crystal & symmetry & experiment & functional & volume [Å³/atom] \\
\hline
Ag5IO6 & R-3c & volume 13.63 Å³/atom (diffraction) & HSE06+D3 & 13.3 \\